DFT results

In experiments on CsAu (Pm-3m) at ambient pressure, the band gap is 2.5 eV.
Task: estimate the DFT-PBEsol result for CsCl-type CsAu (Pm-3m, no. 221) (under 8 GPa pressure).
Answer: calculated band gap 0.35 eV

Q: What does optB88-vdW give for YSc2Al3N6 (Cm, no. 8) (remark: doubtful: it includes the strain energy of another functional's geometry)?
A: The energy of formation is -1.78 eV per atom.